DFT results

formula; space group; case; functional; remark; result; experimental value
MgYCuP2; P3m1, No. 156; silver atom occupying a magnesium lattice site, 1-in-9 replacement; HSE06; -; "theoretical widest band gap in the vicinity of the Fermi level 0.699 eV; theoretical gap between the highest occupied and lowest unoccupied levels 0.000 eV"; -
iron trigallide; P42/mnm, No. 136; -; r2SCAN; -; "theoretical widest band gap in the vicinity of the Fermi level 0.618 eV; theoretical gap between the highest occupied and lowest unoccupied levels 0.618 eV"; -
ReOF2; -; bismuth atom occupying a rhenium lattice site in a sheet, 1-in-8 replacement; HSEsol; doubtful; theoretical widest band gap in the vicinity of the Fermi level 0.799 eV; -
Mg3Zn18S9P2Te10; Cm, No. 8; small pair separation; HSE06; -; "theoretical widest band gap in the vicinity of the Fermi level 1.732 eV; theoretical gap between the highest occupied and lowest unoccupied levels 0.000 eV"; -
ordered GaP0.25As0.75; P-4m2, No. 115; neutral antisite phosphorus on the arsenic sublattice (site 2 of 2), 32 atoms per supercell; HISS; -; "theoretical widest band gap in the vicinity of the Fermi level 2.095 eV; theoretical gap between the highest occupied and lowest unoccupied levels 2.095 eV"; GaP0.25As0.75 (alloy, F-43m): band gap = 1.72 eV (film, photoluminescence)
silicon(IV) sulfide; P21/c, No. 14; antimony atom occupying a silicon lattice site, 1-in-12 replacement; r2SCAN0; doubtful; theoretical widest band gap in the vicinity of the Fermi level 2.122 eV; -
LiBaSb; P63/mmc, No. 194; -; LDA; -; "theoretical widest band gap in the vicinity of the Fermi level 0.523 eV; theoretical gap between the highest occupied and lowest unoccupied levels 0.523 eV"; -
ordered ReS0.5Se1.5; P-1, No. 2; phosphorus atom occupying a selenium lattice site (site 2 of 3), 1-in-18 replacement; RS-DDH; -; "theoretical widest band gap in the vicinity of the Fermi level 0.782 eV; theoretical gap between the highest occupied and lowest unoccupied levels 0.782 eV; net magnetic moment of the simulation cell (spin only) 1 Bohr magnetons; highest spin moment of any atom 0.270 Bohr magnetons"; -
Hg3Zn3Se2Te4; Cm, No. 8; neutral antisite selenium on the tellurium sublattice (next to 3 Hg and 1 Zn), 36 atoms per supercell; HSE06; -; "theoretical widest band gap in the vicinity of the Fermi level 0.604 eV; theoretical gap between the highest occupied and lowest unoccupied levels 0.604 eV"; -
Hf4S2Se5Te; Pm, No. 6; oxygen atom occupying a selenium lattice site (site 5 of 5), 1-in-10 replacement; GW (G0W0@r2SCAN); -; "theoretical widest band gap in the vicinity of the Fermi level 0.670 eV; theoretical gap between the highest occupied and lowest unoccupied levels 0.670 eV"; -
scheelite-type BaWO4; I41/a; Mg substituting for W, 25% Mg; HISS; doubtful: this method may have relaxed the cell to another structure than the given one; "theoretical widest band gap in the vicinity of the Fermi level 4.179 eV; theoretical gap between the highest occupied and lowest unoccupied levels 4.179 eV; highest spin moment of any atom 0.839 Bohr magnetons"; -
Hg2Zn5Se2Te5; P1; Bi substituting for Hg (next to 4 Te), 1 in 4; PBEsol; -; "theoretical widest band gap in the vicinity of the Fermi level 0.405 eV; theoretical gap between the highest occupied and lowest unoccupied levels 0.000 eV"; -
NiZrF6; R-3; neutral Ni vacancy, 32-atom cell; r2SCAN; -; "theoretical widest band gap in the vicinity of the Fermi level 2.496 eV; theoretical gap between the highest occupied and lowest unoccupied levels 0.000 eV"; -
ScInN2; P3m1; Al substituting for Sc (site 2 of 2), 1 in 8; HSE06; -; "theoretical widest band gap in the vicinity of the Fermi level 2.149 eV; theoretical gap between the highest occupied and lowest unoccupied levels 2.149 eV"; -
CdZn3S2Te2; P-4m2, No. 115; -; OFR2; -; "theoretical widest band gap in the vicinity of the Fermi level 1.044 eV; theoretical gap between the highest occupied and lowest unoccupied levels 1.044 eV"; -
ScSiGeTaO8; I-4m2, No. 119; -; HSE06; -; "theoretical widest band gap in the vicinity of the Fermi level 5.441 eV; theoretical gap between the highest occupied and lowest unoccupied levels 5.441 eV"; -
Sr2ZrMnO6; Fm-3m, No. 225; sulfur atom occupying an oxygen lattice site, 1-in-24 replacement; r2SCAN; not the ground state; "theoretical widest band gap in the vicinity of the Fermi level 1.593 eV; theoretical gap between the highest occupied and lowest unoccupied levels 1.593 eV"; -
Ga5AlSb6; Pmm2; In substituting for Ga (site 2 of 3), 1 in 10; r2SCAN; -; "theoretical widest band gap in the vicinity of the Fermi level 0.516 eV; theoretical gap between the highest occupied and lowest unoccupied levels 0.516 eV"; -
Bi2Ge3O9; P63/m; -; DSH; -; "theoretical widest band gap in the vicinity of the Fermi level 5.651 eV; theoretical gap between the highest occupied and lowest unoccupied levels 5.651 eV"; -
ordered Ge0.125Si0.875; P-4m2, No. 115; -; HSE06; -; "theoretical widest band gap in the vicinity of the Fermi level 1.092 eV; theoretical gap between the highest occupied and lowest unoccupied levels 1.092 eV"; -
orthorhombic AgCNS; -; gold atom occupying a silver lattice site, 1-in-8 replacement; TPSSh; -; "theoretical widest band gap in the vicinity of the Fermi level 3.479 eV; theoretical gap between the highest occupied and lowest unoccupied levels 3.479 eV"; AgCNS (C2/c): band gap = 3.4 eV (powder, nanostructure, diffuse reflectance)
NaAgTl2F6; R3, No. 146; indium atom occupying a thallium lattice site (6-fold site), 1-in-6 replacement; HSE06; -; "theoretical widest band gap in the vicinity of the Fermi level 3.845 eV; theoretical gap between the highest occupied and lowest unoccupied levels 3.845 eV"; -
4H-carborundum; P63mc, No. 186; -; PBEsol+SOC; -; "theoretical widest band gap in the vicinity of the Fermi level 2.103 eV; theoretical gap between the highest occupied and lowest unoccupied levels 2.103 eV"; band gap = 3.26 eV (4H, below 5 K)
wolframite nickel(II) tungstate; -; phosphorus atom occupying an oxygen lattice site (next to 1 Ni and 2 W), 1-in-16 replacement; HISS; "not the ground state; doubtful"; theoretical widest band gap in the vicinity of the Fermi level 1.916 eV; NiWO4 (P2/c): optical gap = 3.0 eV (from a Tauc plot that assumes an indirect gap, at room temperature, by optical absorption, on a platelet of compacted powder)
Hf2TiGeO8; P2, No. 3; neutral antisite germanium on the hafnium sublattice (site 2 of 2), 36 atoms per supercell; evGW0@r2SCAN; -; "theoretical widest band gap in the vicinity of the Fermi level 5.667 eV; theoretical gap between the highest occupied and lowest unoccupied levels 5.667 eV"; -
Li2H6PtO6; P-3, No. 147; cadmium atom occupying a lithium lattice site, 1-in-6 replacement; rSCAN; -; "theoretical widest band gap in the vicinity of the Fermi level 2.307 eV; theoretical gap between the highest occupied and lowest unoccupied levels 0.000 eV"; -
perovskite lanthanum indium oxide; -; -; r2SCAN+rVV10; -; "theoretical widest band gap in the vicinity of the Fermi level 3.481 eV; theoretical gap between the highest occupied and lowest unoccupied levels 3.481 eV"; -
ScIn2GaO6; Cm, No. 8; neutral vacancy on the indium sublattice (site 2 of 2), 30 atoms per supercell; HSE06; doubtful; theoretical widest band gap in the vicinity of the Fermi level 1.239 eV; -
Ba2LaTaO6; R-3, No. 148; -; HSE06; -; "theoretical widest band gap in the vicinity of the Fermi level 5.177 eV; theoretical gap between the highest occupied and lowest unoccupied levels 5.177 eV"; -
ZrSSe; P2/m, No. 10; neutral antisite sulfur on the selenium sublattice, 24 atoms per supercell; r2SCAN+D3(BJ); -; "theoretical widest band gap in the vicinity of the Fermi level 0.814 eV; theoretical gap between the highest occupied and lowest unoccupied levels 0.814 eV"; ZrSSe (P-3m1): band gap = 1.46 eV (single crystal, n-type, approximate)
copper aluminum telluride; -; neutral vacancy on the aluminum sublattice in a sheet, 36 atoms per supercell; HSE06; -; "theoretical widest band gap in the vicinity of the Fermi level 1.596 eV; theoretical gap between the highest occupied and lowest unoccupied levels 0.000 eV"; -
ordered Ga0.875Al0.125P; R3m, No. 160; zinc atom occupying a gallium lattice site (site 1 of 7), 1-in-21 replacement; HSE06; doubtful: a label or description may not fit the structure that was computed; theoretical widest band gap in the vicinity of the Fermi level 1.987 eV; -